Computed values

According to RS-DDH, ordered Mg0.5Zn0.5Se (R3m) has a calculated Eg of 2.88 eV.
At the LDA level, TlSbF4 (C2) ((001)-plane biaxial strain: -1%) shows a calculated Eg of 4.14 eV.
At the HSE03+SOC level, Sc2RuAl (Fm-3m) (constrained to the Sc2RuCo lattice) shows a calculated Eg of 0.00 eV.
At the r2SCAN level, Ba3SrAu2O4Cl2 (Cm) shows a calculated Eg of 2.65 eV.
At the HSE06 level, PdIr7Si4 (I-42m) shows a calculated Eg of 0.00 eV.
At the LDA level, CsRb2GaF6 (P-1) shows a calculated Eg of 5.54 eV.
According to HSE06, CaNi2B2 (C2/c) has a calculated Eg of 0.00 eV.
When unstrained CdGa4Sb4Te (alloy, F-43m) is measured, the band gap is 0.8 eV (300 K, handbook value). At the LDA level, CdGa4Sb4Te (R3m) (constrained to the CdGa4Bi4Te lattice) shows a calculated Eg of 0.00 eV.